Simulation summary

Task: estimate the DFT-PBEsol result for post-perovskite MnGeO3 (remark: not the ground state).
Answer: volume per atom 9.7 Å³/atom
Experimentally, MnGeO3 (Pbca) has a volume of 12.20 Å³/atom (diffraction).

Q: What does DFT (r2SCAN) give for Cd5BeSSe5 (space group P3m1)?
A: The formation energy per atom is -0.70 eV atom⁻¹.

Q: What does DFT-PBEsol give for Cr2RhCu (space group P4/mmm)?
A: The magnetic moment per atom is 0.00 μB/atom.

Task: estimate the DFT (r2SCAN) result for MoWSi4 (space group P4/nmm) (-1% biaxial strain in the (001) plane).
Answer: calculated band gap Eg 0.00 eV

Q: What does rev-vdW-DF2 give for Ga4Al3As7 (space group C2) (C2 order with 48% unlike pairs) (remark: doubtful: it includes the strain energy of another functional's geometry)?
A: The formation energy per atom is -0.39 eV atom⁻¹.

Task: estimate the r2SCAN+rVV10 result for Ti8Fe6IrPt (space group I4/mmm).
Answer: near-Fermi-level density of states (DOS, window half-width ≈ 0.4 eV) 0.697 states/eV per atom

Task: estimate the hybrid DFT (HSE06) result for YScNb3C4 (space group Cm) (-2.4% biaxial strain in the (001) plane).
Answer: near-Fermi-level density of states (DOS, window half-width ≈ 0.2 eV) 0.236 states/eV per atom, strain energy 23.65 meV/atom and half-trace of the in-plane stress tensor (compression negative) -12.26 GPa

Q: What does DFT (LDA) give for Fe2MnNi (space group Fm-3m) (on the lattice of Fe2MnPt)?
A: The near-Fermi-level density of states (DOS, window half-width ≈ 0.2 eV) is 1.531 states/eV per atom, the average vF is 1.484 10⁵ m/s, the spin polarization P close to the Fermi level is -26.78 % and the maximum site-projected spin moment is 2.686 μB.

Q: What does DFT (r2SCAN) give for Ba2V2O5 (space group P4/mmm)?
A: The volume per atom is 13.6 Å³/atom.

Q: What does DFT (LDA) give for HP1-SiS2?
A: The calculated lowest direct bandgap is 3.194 eV.

Task: estimate the WC result for Cu2HgSiSeTe3 (space group Cm) (Cm order with 50% unlike pairs).
Answer: near-Fermi-level density of states (DOS, window half-width ≈ 0.4 eV) 0.304 states/eV per atom

Task: estimate the RPA@PBEsol result for RuNiPtAl (space group F-43m) (remark: doubtful: it includes the strain energy of another functional's geometry).
Answer: formation energy per atom -0.19 eV atom⁻¹

Task: estimate the r2SCAN+rVV10 result for Nb2Ni (space group P4/nmm).
Answer: formation energy per atom -0.09 eV atom⁻¹

Task: estimate the DFT (r2SCAN) result for BaSrCa2S8 (space group P422).
Answer: orientationally averaged effective hole mass (harmonic average) 0.507 m_e

Q: What does hybrid DFT (HSE06) give for NbCo6Al5 (space group Cmmm) (remark: doubtful)?
A: The formation energy per atom is -0.45 eV atom⁻¹.

Task: estimate the DFT-PBE result for YMn2Ni3 (space group P6/mmm).
Answer: formation energy per atom -0.18 eV atom⁻¹

Q: What does hybrid DFT (HSE06) give for Sr2Ni2As2N (space group C2/m)?
A: The near-Fermi-level density of states (DOS, window half-width ≈ 0.2 eV) is 0.414 states/eV per atom.

Q: What does DFT-PBEsol give for Si2C3 (space group C2/m)?
A: The effective mass of electrons is 0.58 m_e.

Q: What does DFT (r2SCAN) give for RhPb2 (space group Fddd) (on the lattice of RhIn2)?
A: The near-Fermi-level density of states (DOS, window half-width ≈ 0.4 eV) is 0.488 states/eV per atom.

Task: estimate the hybrid DFT (HSE06) result for CrV3P4 (space group Pm).
Answer: formation energy per atom -0.72 eV atom⁻¹

Q: What does r2SCAN+D3(BJ) give for LuInTe3 (space group Cmc21)?
A: The effective mass of electrons is 0.31 m_e.

Q: What does DFT-PBEsol give for CaAl2S4 (space group I422) (+1.6% uniaxial strain along [100])?
A: The volume per atom is 21.3 Å³/atom.

Task: estimate the SevenNet-l3i5+D3(BJ) (machine-learned potential) result for Rb2MgCdF6 (space group Fm-3m).
Answer: formation energy per atom -2.96 eV atom⁻¹

Task: estimate the DFT-PBEsol result for NiCo2HfO6 (space group R3) (+0.8% biaxial strain in the (0001) plane) (remark: doubtful).
Answer: magnetic moment per atom 0.20 μB/atom

Q: What does DFT (LDA) give for HfSnPtSe6 (space group R3) (at 1 GPa)?
A: The calculated band gap Eg is 0.42 eV.

Q: What does PET-MAD-S 1.6 (machine-learned potential) give for Ga6AlAs6Sb (space group R3m)?
A: The volume per atom is 23.7 Å³/atom.

Task: estimate the OFR2 result for Sc5Al (space group P-62m).
Answer: volume per atom 22.5 Å³/atom

Task: estimate the DFT (r2SCAN) result for PtSbSe (space group P2_13).
Answer: near-Fermi-level density of states (DOS, window half-width ≈ 0.4 eV) 0.409 states/eV per atom, G_VRH 41.15 GPa, VRH Young's modulus 109.6 GPa, elastic constant C11 173.6 GPa, elastic constant C12 75.38 GPa and elastic constant C44 36.55 GPa

Q: What does DFT (r2SCAN) give for Mg3ZnSe2Te2 (space group Pmm2)?
A: The formation energy per atom is -1.09 eV atom⁻¹.

Q: What does QSGW give for ferroelectric LiTaO3 (space group R3c)?
A: The calculated band gap Eg is 6.55 eV.
In experiments on LiTaO3 (R3c), the band gap is 4.8 eV.

Task: estimate the hybrid DFT (HSE06) result for Li2InGaS4 (space group I-42m).
Answer: threshold energy for strong absorption (10 per micrometer) 4.273 eV, 589 nm reflectivity 14.74 %, n(589 nm) 2.246, extinction coefficient κ (λ = 589 nm) 0.000, n(193 nm) 2.570 and extinction coefficient κ (λ = 193 nm) 1.097

Q: What does r2SCAN+SOC give for ordered ScAs0.5Sb0.5 (space group P6_3/mmc)?
A: The calculated band gap Eg is 0.00 eV.